* Ti3Si3N8 [Pm]: DFT-PBE computed minimum vertical band gap 2.015 eV
* Zr2N2O [P1], -4.5% uniaxial strain along [001], other dimensions held: HSE06@PBE computed minimum vertical band gap 3.198 eV
* alpha-trimagnesium diantimonide, ε_[0001] = +0.8%, uniaxial: PBEsol0 computed minimum vertical band gap 2.388 eV
* 2H-tungsten(IV) selenide: GW (G0W0@LDA) (remark: doubtful) computed minimum vertical band gap 3.057 eV; vs measured: smallest direct gap 1.69 eV (0 K, reflectance of the A exciton)
* ordered Zr0.5Ti0.5O2 [Cmmm], +1.6% biaxial strain in (100), no Poisson relaxation: LAK computed minimum vertical band gap 2.718 eV; vs measured: unstrained Zr0.5Ti0.5O2 (alloy, Pbcn): band gap 3.65 eV (diffuse reflectance at room temperature)
* ordered Ga0.5Al0.5Se0.5S0.5 [P3m1], +2.4% biaxial strain in (0001), no Poisson relaxation: HSE06@PBE computed minimum vertical band gap 1.993 eV
* boron nitride, nanosheet, ε_biax = +1% in plane: DFT-HSE06 computed minimum vertical band gap 6.015 eV
* ZrSeTe, nanosheet: DFT-HSE06 computed minimum vertical band gap 1.472 eV
* gamma-indium(II) selenide [R3m], ε_[11-20] = -0.8%, uniaxial: HSE06+D3(BJ)-ATM computed minimum vertical band gap 1.062 eV; vs measured: unstrained InSe (rhombohedral, R3m): smallest direct gap 1.35 eV
* ordered Sn0.25Ge0.25Si0.5O2 [Pm], under biaxial strain of -2% in the (010) plane: DFT (LDA) computed minimum vertical band gap 2.965 eV
* Pb2HfSnO6 [P4/mmm], at 5 GPa: DFT-PBE computed minimum vertical band gap 2.445 eV
* rock-salt barium monosulfide [Fm-3m], ε_[001] = +2%, uniaxial: DFT-PBEsol computed minimum vertical band gap 2.130 eV; vs measured: unstrained BaS (NaCl structure, Fm-3m): smallest direct gap 3.94 eV (2 K, at X)
* Sc4YN5 [I4/mmm]: HSE06+D3(BJ)-ATM computed minimum vertical band gap 1.051 eV
* GeTiO3 [R-3]: GW (G0W0@PBE) computed minimum vertical band gap 3.117 eV
* ZrP2S6 [Fdd2], -2.4% biaxial strain in the (100) plane: DFT-PBE computed minimum vertical band gap 2.094 eV
* InGaS2 [P-6m2]: PBE+D3(BJ) computed minimum vertical band gap 1.001 eV